B3LYP gives cubic BaSrTi<sub>2</sub>O<sub>6</sub> (space group Fm-3m) a theoretical energy band gap of 3.57 eV. In experiments on BaSrTi2O6 (alloy, Pm-3m), the band gap is 3.46 eV (film, optical absorption edge). PBEsol predicts that monoclinic GaAl<sub>5</sub>Sb<sub>4</sub>As<sub>2</sub> (space group Pm) has a theoretical energy band gap of 0.90 eV.